Na2HfSi2O7 (P-1): calculated and measured properties

Volume. Calculations give 12.39 Å³/atom with the RPA on the volume (on PBEsol's orbitals), 12.11 Å³/atom with r2SCAN+rVV10 and 12.37 Å³/atom with DFT-r2SCAN. In the lab it is 12.39 Å³/atom (293 K, diffraction).